1. K4ZnSb2 in R-3m: vdW-DF-cx (remark: doubtful) harmonic average of the effective mass of holes over crystal directions 1.666 mₑ
2. GaInCu₂Se₃S in P1: rMGGAC harmonic average of the effective mass of holes over crystal directions 0.527 mₑ
3. half-Heusler SnAuMg: r²SCAN ρ 8.449 g cm⁻³, mean nearest-neighbor separation 2.789 Å, lattice parameter a 6.441 Å, ⟨d_NN⟩ (Au site, 8-fold coordination) 2.789 Å; vs expt.: a = 6.41 Å (filled zinc blende type)
4. SnAuNi₂ in Fm-3m: BEEF-vdW (remark: without LO-TO splitting) highest optical phonon frequency at Γ 182 cm⁻¹
5. Hg3Cd5S5Se3 in P3m1: PBEsol elastic tensor component C44 13.66 GPa, Poisson's ratio (Hill) 0.373, longitudinal acoustic velocity (polycrystalline average) 3.550 km s⁻¹, v_t (polycrystal) 1.599 km s⁻¹, Debye temperature (elastic) 180.8 K
6. Sn₂Pd₃S₂ in R-3m: PET-OMat-S (machine-learned potential) (remark: without LO-TO splitting) highest optical phonon frequency at Γ 331 cm⁻¹
7. SnInSb in F-43m, in the unit cell of AgSnSb: HSE06 DOS within ~0.2 eV of E_F 0.520 states/eV per atom, avg. Fermi velocity v_F 12.81 10⁵ m/s
8. NiSrGe in P4/nmm: LDA DOS within ~0.2 eV of E_F 0.808 states/eV per atom
9. Al₃In₃P₅N in P3m1: r²SCAN (remark: doubtful: the gap is so narrow that the bands may be crossed or inverted) theoretical direct band gap 0.065 eV
10. chalcopyrite copper indium sulfide in I-42d: HSE06 theoretical direct band gap 1.196 eV; vs expt.: band gap = 1.5 eV (optical absorption and thermoreflectance)
11. AlW₂C in P6₃/mmc, (10-10) plane strained biaxially by -0.75%: r²SCAN DOS within ~0.2 eV of E_F 0.572 states/eV per atom, strain-induced change in total energy 1.802 meV per atom, mean in-plane stress σ_∥ (positive = tensile) -3.242 GPa
12. Ga₄N₂PAs in R3m, in the unit cell of Al₄N₂PAs: PBEsol (remark: without LO-TO splitting) highest optical phonon frequency at Γ 625 cm⁻¹